Calculated properties

GFN1-xTB (tight binding) predicts that Ge7Si5 (R3) has an atomic volume of 23.3 A^3/atom. DFT (PBEsol) gives Pb3S2Se (I4/mmm) (biaxial ε∥ = +2.4%, (001) plane) an effective mass of electrons of 0.15 mₑ. PET-OMAD-S (machine-learned potential) predicts that SnGeSc4Te8 (C222) (+3% biaxial strain in the (001) plane) has an atomic volume of 30.0 A^3/atom. r2SCAN meta-GGA predicts that HfTi2SiO8 (Pmmm) (at a pressure of 7.5 GPa) has an atomic volume of 10.1 A^3/atom. mBJ predicts that ordered Ge1.5Si1.5N4 (Pm) has a theoretical band gap of 4.69 eV. PBE+U gives MnBiBO4 (Cmce) an a of 11.86 angstrom, a b lattice parameter of 10.53 angstrom and a lattice parameter c of 6.652 angstrom. Experiment gives VN (Fm-3m) a bulk modulus of 267.7 GPa (film, from elastic constants measured by line-focus acoustic microscopy). DFT (PBE) gives vanadium(III) nitride (Fm-3m) a K0 of 314 GPa. DFT (PBEsol) gives lanthanum monosilicide (Cmcm) (fixed YbSi cell) a density of electronic states g(E) within roughly 0.2 eV on either side of the Fermi level of 0.734 states/eV per atom and an average electron speed at the Fermi level of 3.707 10⁵ m/s.